First-principles data

defect chalcopyrite ZnGa₂Se₄; r²SCAN+rVV10; bulk modulus K: 48 GPa; vs observed: ZnGa2Se4 (defect stannite, I-42m): bulk modulus 47 GPa (powder, 300 K, high-pressure X-ray diffraction)
lead tin telluride Pb₃SnTe₄ (space group Cmmm); r²SCAN+rVV10; bulk modulus K: 45 GPa
CuGeO₃ (space group P2₁/c); r²SCAN+U; bulk modulus K: 181 GPa; vs observed: CuGeO3 (orthorhombic, Pmma): bulk modulus 39.5 GPa (hydrostatic pressure medium, high-pressure X-ray diffraction)
BaCo(PO₄)F (space group P2₁2₁2₁); r²SCAN+U; bulk modulus K: 77 GPa